formula & symmetry & theory & result & experiment \\
\hline
Al3 As1 N2 & #156 & r²SCAN & ρ 3.687 g cm⁻³; average nearest-neighbor distance 1.979 Å; unit-cell edge length a 3.371 Å; c-axis lattice parameter 16.83 Å; As-site bond length averaged over the 4 nearest neighbours 2.332 Å & - \\
KAuS & Cmcm & r²SCAN & ρ 5.381 g cm⁻³; average nearest-neighbor distance 2.619 Å; unit-cell edge length a 6.319 Å; length of lattice vector b 7.849 Å; c-axis lattice parameter 6.674 Å; K-site bond length averaged over the 13 nearest neighbours 3.560 Å & a = 6.304, b = 7.85, c = 6.52 Å (diffraction, on the paper's own axes) \\